Computed values

tetragonal ordered PbHf0.5Ti0.5O3 (space group I4mm), under 5 GPa pressure | HSE06 | calculated smallest direct gap 3.743 eV
SnSi3O8 (space group C2/m), +1% biaxial strain in the (100) plane | HSE06@PBE | calculated smallest direct gap 5.272 eV
CdCl2 (space group R-3m) | TPSS | calculated smallest direct gap 3.900 eV [lab value: band gap 6.4 eV (single crystal, near-normal-incidence reflectance)]
tetragonal magnesium chloride (MgCl2) (space group P42/mnm), (001) in-plane biaxial strain of -1% | PBE | calculated smallest direct gap 4.538 eV [lab value: unstrained MgCl2 (R-3m): band gap 9.2 eV]